CdZnSe$_{2}$ (#160), (11$\bar{2}$0) face, film thickness 6.2 Å; PBEsol; calculated bandgap: 1.64 eV; vs observed: bulk CdZnSe2 (alloy, F-43m): band gap = 2.1 eV (experimental value quoted from Adachi's 2009 compilation)
BiInSe$_{3}$ (#160), sheet, 1L; PBEsol+D3(BJ); calculated bandgap: 1.07 eV; vs observed: BiInSe3 (alloy, R-3m): band gap = 0.85 eV (film, optical)